Simulation summary

PET-OMat-S (machine-learned potential) run on AuAg3 (space group Pmmn) finished: volume = 17.8 Å³/atom
DFT-LDA run on trigonal HfSi₇C₈ (space group P3m1) finished: volume = 10.8 Å³/atom
PET-MAD-S 1.6+D3(BJ) (machine-learned potential) run on MgZn4S3Se2 (space group R3m), -1.6% biaxial strain in the (0001) plane finished: volume = 20.7 Å³/atom
DFT (PBEsol) run on ZrSnGeSi3N8 (space group R3m) finished: volume = 10.3 Å³/atom
r2SCAN meta-GGA run on hexagonal Nb₄TaN₅ (space group P-6m2), [11-20] axis strained uniaxially by +2% finished: volume = 11.0 Å³/atom
DFT (PBE) run on hexagonal indium(III) nitride, -0.75% biaxial strain parallel to (0001) finished: volume = 16.1 Å³/atom; vs observed: unstrained InN (P63mc): volume = 15.39 Å³/atom (diffraction)
DFT (PBEsol) run on C11b NbSi2 (space group I4/mmm) finished: volume = 14.5 Å³/atom; vs observed: NbSi2 (P6222): volume = 14.60 Å³/atom (diffraction)
DFT (PBEsol) run on anatase-type stannic oxide finished: volume = 13.8 Å³/atom; vs observed: SnO2 (P42/mnm): volume = 11.97 Å³/atom (diffraction)
DFT (PBEsol) run on SnCSi6 (space group P-42m) finished: volume = 18.6 Å³/atom
DFT-LDA run on hexagonal Ga₂Y (space group P6/mmm), [0001] axis strained uniaxially by -1.5% finished: volume = 19.5 Å³/atom; vs observed: unstrained Ga2Y (P6/mmm): volume = 21.05 Å³/atom (diffraction)
PBE+D3(BJ) run on hexagonal NbBiC₂ (space group P6₃mc), at 2 gigapascals finished: volume = 17.7 Å³/atom
DFT (PBEsol) run on rhombohedral Zn₂Ag₃ (space group R-3m) finished: volume = 15.4 Å³/atom
DFT (PBE) run on orthorhombic Ga₇Mn₅Tm (space group Imm2) finished: volume = 14.9 Å³/atom
DFT (PBE) run on rhombohedral NiCo₃Si₄ (space group R3) finished: volume = 11.0 Å³/atom
DFT (PBEsol) run on InBP2 (space group P-4m2) finished: volume = 17.5 Å³/atom
DFT (PBEsol) run on AuCd3 (space group Pm-3m) finished: volume = 19.2 Å³/atom; vs observed: AuCd3 (P63cm): volume = 20.38 Å³/atom (diffraction)
PET-OMat-S (machine-learned potential) run on orthorhombic strontium stannate (space group Imma), -3% biaxial strain parallel to (001) finished: volume = 13.2 Å³/atom; vs observed: unstrained SrSnO3 (Pnma): volume = 13.07 Å³/atom (diffraction)
PET-OMAD-S (machine-learned potential) run on trigonal Ti₂ZrN₃ (space group P-3m1), [0001] axis strained uniaxially by -1.5% finished: volume = 10.1 Å³/atom
DFT (PBEsol) run on rhombohedral Al₂Sc₂YN₅ (space group R-3m), ordered, space group R3m, 40% unlike pairs finished: volume = 10.6 Å³/atom
r²SCAN+rVV10 run on rock-salt cadmium sulphide finished: volume = 20.1 Å³/atom; vs observed: CdS (F-43m): volume = 24.81 Å³/atom (diffraction)
DFT (PBE) run on trigonal GaInSb₂ (space group P3m1), at 1 gigapascals finished: volume = 32.5 Å³/atom
Stillinger-Weber (force field) run on ZnHgSSe (space group Pmm2), -1.5% biaxial strain in the (001) plane finished: volume = 23.6 Å³/atom
r2SCAN meta-GGA run on orthorhombic HfZr₃O₈ (space group Pmm2) finished: volume = 11.2 Å³/atom
PET-OMat-S (machine-learned potential) run on rhombohedral TiMg (space group R-3m) finished: volume = 19.1 Å³/atom
DFT (PBE) run on orthorhombic NbTaO₅ (space group Immm), at 4.5 gigapascals finished: volume = 13.8 Å³/atom
DFT-LDA run on cubic tin(II) fluoride (space group Fm-3m) finished: volume = 15.6 Å³/atom; vs observed: SnF2 (P212121): volume = 18.11 Å³/atom (diffraction)
rev-vdW-DF2 run on monoclinic PtSnS₂Se₂ (space group P2/m) finished: volume = 22.6 Å³/atom
PET-OMAD-S (machine-learned potential) run on trigonal AlGaIn₂O₄ (space group P-31m), -1.5% biaxial strain parallel to (0001) finished: volume = 11.9 Å³/atom
DFT (PBEsol) run on α-Sr3P2O8 (space group R-3m), -1% uniaxial strain along [11-20] finished: volume = 12.6 Å³/atom; vs observed: unstrained Sr3P2O8 (R-3m): volume = 12.76 Å³/atom (300 K, diffraction)
r2SCAN meta-GGA run on tetragonal PbTiBa₂O₆ (space group P4/mmm), at 15 gigapascals finished: volume = 13.1 Å³/atom
DFT (PBEsol) run on awaruite (FeNi₃), +3% biaxial strain parallel to (001) finished: volume = 10.8 Å³/atom; vs observed: unstrained FeNi3 (Pm-3m): volume = 11.14 Å³/atom (diffraction)
rVV10 run on orthorhombic SnPbO₂ (space group Cmc2₁) finished: volume = 18.8 Å³/atom